First-principles data

Crystal  Symmetry  Theory  Remark  Computed band-gap energy [eV]  experiment
LaSiPS2  Cc  DFT-r2SCAN  -  2.0  -
C2H2NBr2  P-1  r2SCAN+D4  -  2.4  -
AsIO6  R-3  an optimally tuned hybrid with spin-orbit coupling  -  3.3  -
LiDyO2  P21/c  DFT-HSE06  4f levels left out  5.6  -
CsLiPb2  I-42d  DFT-HSE06  -  0.1  -
LiCaP  Pnma  DFT-HSE06  -  2.0  -
TlCl  Fm-3m  r2SCANh  -  3.2  TlCl (Pm-3m): band gap 3.2 eV (single crystal, luminescence excitation spectra)
MgBeF4  I-4  r2SCAN+rVV10  -  7.8  -
ZnGa3AsTe4  P1  DFT-HSE06  -  1.8  -
Y4OsBrCl3  P-1  HSEsol  -  1.2  -
KFe2Ni2As4  Pmma  DFT-r2SCAN  -  0.0  -
infinite-layer SrFeO2  P4/mmm  r2SCAN+U  -  1.1  -
12R-Ba4CeMn3O12  -  r2SCAN+U  -  2.4  -
Cs2RbAuGe4  Pmmn  DFT-HSE06  -  1.2  -
RbBiMgMnO6  P312  r2SCAN+rVV10  -  2.5  -
Ge2TeS  Cm  DFT-PBE  -  0.6  -
BaBeC3  P4/nmm  DFT-HSE06  -  0.7  -
TlBiHgTe3  Cmcm  DFT-HSE06  -  1.0  -
ilmenite AgBiO3  -  DFT-HSE06  -  0.0  band gap 0.87 eV (powder, UV-vis spectra)
TbCu4Au  F-43m  DFT-r2SCAN  4f levels left out  0.0  -
Co4I3Br9  P1  DFT-HSE06  -  2.5  -
Ba2OsH6  Fm-3m  r2SCAN+rVV10  -  2.2  -
Th2O3Se  P4/nmm  an optimally tuned hybrid with spin-orbit coupling  -  2.3  -
IrTeBr  P63mc  evGW0  -  1.9  -
TlAs  P21/c  r2SCAN+rVV10  -  0.0  -
Th2SiTe2  P-3m1  DFT-HSE06  -  0.2  -
ZrBrCl  C2/m  DFT-HSE06  -  1.1  -
alpha-Fe2O3  R-3c  r2SCANh  -  2.9  band gap 2.2 eV (hematite, direct)
YCoTe  F-43m  DFT-r2SCAN  -  1.1  -
Mg2V2O5  C2/m  DFT-HSE06  -  1.7  -
Cs2AgF6  Cmcm  DFT-r2SCAN  -  0.6  -
Rb2Pb2S3  I213  DFT-HSE06  -  2.1  -